Computed values

[LDA] Ti2NbBi (space group P42/mmc), (211) surface: surface energy = 1.61 J/m2
[r2SCAN+U+rVV10] CuNbO3 (copper niobium oxide) (space group C2/m, no. 12): calculated band gap = 1.74 eV; vs observed: band gap 2.0 eV
[Boltzmann equation in r2SCAN+rVV10, with S's mass set to 79] AgMgInS3 (silver magnesium indium sulfide) (space group Cm, no. 8), temperature: 300, grain: 20, mass of: S, mass: 79.0: mean lattice thermal conductivity at 300 K by the Boltzmann equation in r2SCAN, with one element's mass changed = 1.50 W/(m K), lattice thermal conductivity in its best direction at 300 K by the Boltzmann equation in r2SCAN, with one element's mass changed = 1.96 W/(m K), lattice thermal conductivity in its worst direction at 300 K by the Boltzmann equation in r2SCAN, with one element's mass changed = 1.14 W/(m K), ratio of the best direction's lattice thermal conductivity to the worst's at 300 K by the Boltzmann equation in r2SCAN, with one element's mass changed = 1.73, mean lattice thermal conductivity with one isotope of each element at 300 K by the Boltzmann equation in r2SCAN, with one element's mass changed = 1.51 W/(m K), mean width of the phonons, as a share of their frequency, at 300 K by the Boltzmann equation in r2SCAN, with one element's mass changed = 3.99 %
[r²SCAN] calcium sulfite (space group R-3, no. 148): net moment = 0.00 μB/atom
[r²SCAN] Ag4(SO4)Se (space group P213, no. 198): electronic permittivity by r2SCAN = 6.29
[r²SCAN] MgZnTeS (space group P3m1): density = 4.02 g/cm³, energy above competing phases = 64 meV/atom, cohesive energy = 3.16 eV/atom
[r²SCAN] intermetallic CaPd4Au8 (space group I4/mmm, no. 139): energy of formation = -0.26 eV/atom
[r²SCAN] HfNb3C4 (hafnium niobium carbide) (space group Pm-3m, no. 221): bulk modulus = 295 GPa
[r2SCAN+rVV10] Be4Te3Se (space group I-42m, no. 121), temperature: 300: lattice thermal conductivity along c at 300 K by the Boltzmann equation in r2SCAN = 41.13 W/(m K)
[HSE06] CuHg2GaTe4 (copper mercury gallium telluride) (space group I-42m, no. 121): calculated band gap = 0.59 eV
[r2SCAN+rVV10] BaBS3 (space group P1, no. 1): energy of formation = -1.29 eV/atom
[r2SCAN+rVV10] ZnIn3AsSe4 (space group P1, no. 1): shear modulus = 20 GPa, Young's modulus = 51 GPa